Computed values

r²SCAN+rVV10 gives Rb3Mg2PaSe6 [No. 12] a volume of 28.4 Å³/atom.
DFT-r2SCAN gives CoPt3 [No. 47] a volume of 14.4 Å³/atom. Experimentally, CoPt3 (Pm-3m) has a volume of 14.06 Å³/atom (diffraction).
r²SCAN+rVV10 gives BaSiP2 [No. 122] a volume of 24.4 Å³/atom.
DFT-r2SCAN gives ZrTi2 [No. 63] a volume of 19.4 Å³/atom.
r²SCAN+rVV10 predicts that Tl4CePu3Se8 [R-3m] has a volume of 30.1 Å³/atom.
DFT-r2SCAN predicts that Sc2Ni3Si [P63/mmc] has a volume of 13.6 Å³/atom.
DFT-r2SCAN predicts that Sc4RhIr2 [No. 166] has a volume of 18.6 Å³/atom.
DFT-r2SCAN gives Ac2AsH2Cl [P-3m1] a volume of 21.9 Å³/atom.